Task: estimate the DFT-PBEsol result for the (100) surface of In2GaAlTe4 [C2] (17.6 Å film).
Answer: theoretical band gap 0.4 eV

Task: estimate the HSE06+D3(BJ) result for a 2D sheet of TaSnS4 [P21/m, monoclinic] (1 layer).
Answer: theoretical band gap 0.0 eV

Task: estimate the DFT-r2SCAN result for Co3Pd3Ni [R3m, rhombohedral].
Answer: theoretical band gap 0.0 eV

Task: estimate the HISS result for EuPtGe [P213, cubic].
Answer: theoretical band gap 0.0 eV
Measurements on it find a band gap of 0 eV (metallic, no gap).

Task: estimate the DFT (LDA) result for Sc2BiSbTe6 [Pm, monoclinic].
Answer: theoretical band gap 0.7 eV

Q: What does sX-LDA give for the RbScGeBr6 (11-20) surface [P312, trigonal] (3.5 Å film)?
A: The theoretical band gap is 3.3 eV.

Q: What does DFT-PBEsol give for FeAgPd5Cu2 [Fmm2, orthorhombic]?
A: The theoretical band gap is 0.0 eV.

Q: What does DFT-PBEsol give for the CuTeSe (001) surface [P213, cubic] (9.4 Å film)?
A: The theoretical band gap is 0.0 eV.
Experiment gives bulk CuTeSe (phase not stated) a band gap of 0 eV (a metal, no gap).